First-principles data

We ran r2SCAN+D4 on γ'-molybdenum monocarbide (P63/mmc) and found that its atomic volume is 10.4 Å^3/atom.
When B2 PtSc (Pm-3m) is calculated with r2SCAN+D3, the atomic volume is 17.4 Å^3/atom. Experimentally, it has a volume of 17.48 Å³/atom (diffraction).
When trigonal barium nickel tantalate (P-3m1) is calculated with revPBE, the atomic volume is 14.2 Å^3/atom. Experiment gives it a volume of 13.53 Å³/atom (diffraction).
When triclinic KSbSe2 (P-1) is calculated with HSEsol, the atomic volume is 30.1 Å^3/atom. In experiments on KSbSe2 (P-1), the volume is 30.48 Å³/atom (diffraction).